DFT results

2H-CrCuO2, ↑↓↑↓ spin order; WC; maximum spin magnetic moment on a single atom 2.658 Bohr magnetons; relative energy (ferromagnetic start = 0) -2.965 meV per Cr atom; vs expt.: CrCuO2 (R-3m): ordered moment 2.8 μB (for Cr, give or take 0.2, the largest moment of an elliptical helix, at 5 K, by neutron diffraction, on a single crystal)